- CuAu-ordered Ga2AsP [P-4m2], +2% biaxial strain in the (001) plane: SevenNet-l3i5 (machine-learned potential) cell volume per atom 22.5 A^3/atom
- Cu2NiIn [F-43m], at a pressure of 10 GPa: DFT (PBEsol) cell volume per atom 12.5 A^3/atom
- ordered HgSe0.5Te0.5 [R3m]: DFT (PBEsol) cell volume per atom 31.6 A^3/atom
- GeF2 [Pnma]: MACE-MPA-0 (machine-learned potential) cell volume per atom 18.3 A^3/atom; vs observed: GeF2 (P212121): volume = 16.73 Å³/atom (diffraction)
- PbSnO2 [P4mm]: optB88-vdW cell volume per atom 20.8 A^3/atom
- ordered Hf0.5Zr0.5N [P-6m2], (0001) in-plane biaxial strain of +1.5%: DFT (PBE) cell volume per atom 12.2 A^3/atom
- wurtzite CdTe [P63mc]: MACE-MPA-0 (machine-learned potential) cell volume per atom 36.9 A^3/atom; vs observed: CdTe (F-43m): volume = 34.01 Å³/atom (diffraction)
- ordered CdS0.5Se0.5 [P4/mmm], -1.6% [001] uniaxial strain: PBEsol+D3 cell volume per atom 20.7 A^3/atom
- ordered SrHf0.5Zr0.5SO2 [I4/m]: DFT-LDA cell volume per atom 16.3 A^3/atom
- Pb5P [R32]: DFT (PBE) cell volume per atom 28.9 A^3/atom
- ZrSi2O6 [C222]: rigid-ion Morse (force field) cell volume per atom 17.7 A^3/atom
- Hf2PtSe4Te2 [P3m1]: rev-vdW-DF2 cell volume per atom 25.1 A^3/atom
- Al3BP3Sb [P3m1]: DFT (PBEsol) cell volume per atom 20.0 A^3/atom
- BaAl2HfO6 [P4/mmm], at a pressure of 20 GPa: revTPSS cell volume per atom 9.6 A^3/atom
- ordered Hg0.5Zn0.5S [P63mc], at a pressure of 1.5 GPa: PET-MAD-S 1.6 (machine-learned potential) cell volume per atom 22.1 A^3/atom
- NiCuAl [I4mm], (100) in-plane biaxial strain of +1%: PET-OMat-S (machine-learned potential) cell volume per atom 12.1 A^3/atom